DFT results

| Formula | Symmetry | Case | Functional | Remark | Formation energy from the elements [eV/atom] | experiment |
|---|---|---|---|---|---|---|
| MoPt12 | Im-3, #204 | - | r2SCAN meta-GGA | - | -0.06 | - |
| CaF6Pb | R-3, #148 | - | DFT (PBEsol) | - | -2.58 | - |
| CuP2WSe6 | C2 | - | r2SCAN+rVV10 | doubtful: a missing or small moment may come from starting with too little spin, or none | -0.07 | - |
| GaN2Sc | P-3m1, #164 | - | RPA@r2SCAN | - | -1.09 | - |
| rutile-type F2Pd | P4_2/mnm, #136 | Pnnm starting model | HSE06 hybrid DFT | doubtful: it includes the strain energy of another functional's geometry | -1.13 | formation enthalpy = -495 kJ/mol (at 298 K, by solution calorimetry) |
| Ga12Nb | Im-3, #204 | - | DFT (PBEsol) | - | -0.11 | - |
| VNi | P4/nmm | - | MS2 | doubtful: it includes the strain energy of another functional's geometry | -0.16 | - |
| CuInTe2 | Pmn2_1, #31 | - | r2SCAN meta-GGA | - | -0.32 | CuInTe2 (I-42d): formation enthalpy = -107.1 kJ/mol, or -0.2775 eV/atom |
| Hf3Se7SnTe | P3m1, #156 | - | TM | doubtful: it includes the strain energy of another functional's geometry | -1.09 | - |
| AsLaO3 | R3m, #160 | - | HSE06 hybrid DFT | - | -2.45 | - |
| AgPdSn | F-43m, #216 | - | WC | - | -0.21 | - |
| MoReTe4 | P-6m2 | - | MACE-MPA-0 (machine-learned potential) | doubtful: it includes the strain energy of another functional's geometry | -0.04 | - |